Compound	Symmetry	System	Functional	Remark	Result	experimental value
Co-Pt compound CoPt₃	R3̄m, no. 166	-	DFT (r2SCAN)	-	volume 14.4 Å^3/atom	CoPt3 (Pm-3m): volume 14.06 Å³/atom (diffraction)
tau4-FeAl₃Si₂	Pbcn, no. 60	Zn_{Fe}, 1 in 4	r²SCAN+rVV10	-	density of states within about 0.4 eV of the Fermi energy 0.272 states/eV per atom	-
Nb-Au-Al compound NbAuAl	I4mm, no. 107	V_{Nb}×, 27-atom cell, from the pure elements	PET-MAD-S 1.6 (machine-learned potential)	-	E_form 1.53 eV	-
Pb₃GeSe₄	C2/m, no. 12	-	rVV10	-	formation energy -0.31 eV per atom	-
ordered MoS₀.₅SeTe₀.₅	-	Sb_{Te} in a sheet, 12.5% Sb	DFT (r2SCAN)	-	total magnetization of the cell 1 μB; largest local spin magnetic moment μ_spin 0.260 μB	-
magnesium vanadium oxide (Mg₃VO₄)	P2/c, no. 13	Liᵢ×, 32-atom cell	DFT (PBEsol)	doubtful	total magnetization of the cell 0.096 μB; largest local spin magnetic moment μ_spin 2.115 μB	-
Sc₄C₂SbTe (112̄0) surface	P6̄m2, no. 187	3.4 Å film	DFT (PBEsol)	-	surface energy per unit area 1.01 J/m²	-
iron aluminum silicide (Fe₄AlSi₃)	P4/mmm, no. 123	V_{Al}×, 32-atom cell	DFT (PBEsol)	-	density of states within about 0.4 eV of the Fermi energy 0.742 states/eV per atom	-
Pt-Ni compound Pt₂Ni₃	I4/mmm, no. 139	Ga_{Pt}, 1 in 10	r²SCAN+rVV10	-	density of states within about 0.4 eV of the Fermi energy 1.060 states/eV per atom; spin polarization around the Fermi energy -59.84 %; total magnetization of the cell 13.38 μB; largest local spin magnetic moment μ_spin 0.843 μB	-
barium gold phosphide (Ba₂AuP)	R3m, no. 160	(112̄0)-oriented surface, 4.6 Å film	HISS+SOC	doubtful: it includes the strain energy of another functional's geometry	surface energy per unit area 0.50 J/m²	-
Y-Pt-Pd-In compound YPtPdIn	P6₃mc, no. 186	Pdᵢ×, 32-atom cell	vdW-DF3-opt1	-	density of states within about 0.4 eV of the Fermi energy 0.503 states/eV per atom	-
Mo-Co-Ga compound MoCoGa	F4̄3m, no. 216	-	hybrid DFT (HSE06)	-	effective mass of electrons 0.05 mₑ	-
Ti2As	Pnma	(001) surface, 4.1 Å film	DFT (r2SCAN)	-	surface energy per unit area 1.91 J/m²	-
Ni3InC	R-3m	-	DFT (r2SCAN)	-	unit cell dimension a 5.428 Å; c-axis lattice parameter 6.645 Å	-
Ga₃NP₂ (100) surface	I4̄m2, no. 119	3.6 Å film	PBEsol+D3	-	ionization potential 5.01 eV	-
Rh₆Al₆SiGe₂	R3̄, no. 148	-	HISS	-	density of states within about 0.4 eV of the Fermi energy 0.301 states/eV per atom; excess enthalpy over a mechanical mixture of P3̄m1 Rh₂Al₂Si and P3̄m1 Rh₂Al₂Ge 0.745 meV atom⁻¹	-